DFT results

CaCl2 in #225, on the lattice of SrCl2; HSE06; calculated energy gap 5.82 eV; vs expt.: unstrained CaCl2 (Pnnm): band gap = 10.5 eV (single crystal, XPS and quantum yield)
vacancy-ordered double perovskite Rb2SnCl6, +3% uniaxial strain along [110], other dimensions held; AM05; strain-induced change in total energy 1.362 meV atom⁻¹; uniaxial tensile stress (negative in compression) 0.439 GPa
In in #139, +3.6% biaxial strain in the (001) plane; PET-MAD-S 1.6 (machine-learned potential); strain-induced change in total energy 5.177 meV atom⁻¹; mean biaxial stress (tension positive) 0.835 GPa
BaPbGe2O6 in P4/mmm; PBE; enthalpy of formation -1.68 eV atom⁻¹
Pt2ZnAg in P4/mmm, -1% biaxial strain in the (001) plane; PBE (remark: without LO-TO splitting); top zone-centre optical mode 211 cm-1
MgSnSi2O7 in #5; HSE06@PBE; calculated direct gap Eg,dir 5.133 eV
Ga3Al5N8 in Cm, -1% biaxial strain in the (001) plane; PBEsol; calculated direct gap Eg,dir 3.280 eV
LiAuCuAl in #216; vdW-DF-C09; N(E) within ~0.2 eV of EF 0.256 states/eV per atom; average Fermi velocity 11.96 10⁵ m/s
ScAlO3 in #12; PBE; mass per unit volume 3.733 g/cm3; mean nearest-neighbour (NN) spacing 1.928 Å; a 11.04 Å; unit-cell parameter b 3.023 Å; c 6.636 Å; β (conventional cell) 105.4 deg; vs expt.: ScAlO3 (perovskite, Pnma): density = 4.28 g/cm³
β-SiBr4; rev-vdW-DF2; electron effective mass 0.61 m₀
Th3B2C3 in #10; PET-MAD-S 1.6 (machine-learned potential); V/N 15.6 Å³ per atom
wurtzite GaSb in P63mc, -0.5% uniaxial strain along [11-20]; r²SCAN (remark: doubtful: the cell may not be fully relaxed); strain-induced change in total energy 0.266 meV atom⁻¹; uniaxial tensile stress (negative in compression) -0.339 GPa
wurtzite AlN in #186, on the lattice of GaN; LDA (remark: without LO-TO splitting); top zone-centre optical mode 668 cm-1; vs expt.: AlN (F-43m): highest zone-centre phonon = 646 cm⁻¹ (film, infrared spectroscopic ellipsometry)
MgV2O5 in #63; PBE+U; V/N 13.3 Å³ per atom
HgCd3S3Se in #156; PBEsol+SOC (remark: doubtful: the gap is so narrow that the bands may be inverted); hole effective mass mh* harmonically averaged over directions 0.147 m₀
sigma-Ni2P2O7, +2% biaxial strain in the (001) plane, other dimensions held; PBEsol (remark: not the ground state); mean nearest-neighbour (NN) spacing 1.630 Å; shortest O–neighbor distance in the first coordination shell 1.540 Å; longest O–neighbour distance in the first coordination sphere 1.573 Å